Experimentally, NiP2 (C2/c) has a volume of 14.50 Å³/atom (diffraction). Within MACE-MPA-0 (machine-learned potential), cubic NiP2 is found to have an atomic volume of 13.6 Å³/atom.

A 2D sheet of CdZnCl2Br2 (Cm) (1-layer) was studied in DFT (LDA), where its electron band mass equals 0.36 m_e.

TiCoCuAl (Pmm2) was studied in DFT-PBEsol, where its E_form equals -0.22 eV per atom.

As measured, SiO2 (amorphous) has an ionisation energy of 9.4 eV. A (0001)-oriented surface of low quartz (SiO2) (10.9 Å thick) was studied in DFT-PBEsol, where its ionization potential equals 8.39 eV.

Within DFT-PBE, a NiAs-type CrTe(10-10) slab (14.3 Å thick) is found to have a surface energy per unit area of 0.42 J/m2.

Within DFT-PBEsol, Ta2Nb4AsP5 (Imm2) is found to have an E_form of -1.01 eV per atom.

Ta3NbC4 (Cmmm) was studied in optB88-vdW, where its mean density of states in a window of roughly ±0.4 eV centred on EF equals 0.327 states/eV per atom.

Within DFT-PBEsol, a Mn2Sb(100) slab (P4/nmm) (3.9 Å thick) (remark: not the ground state) is found to have an E_vac − EF of 4.24 eV.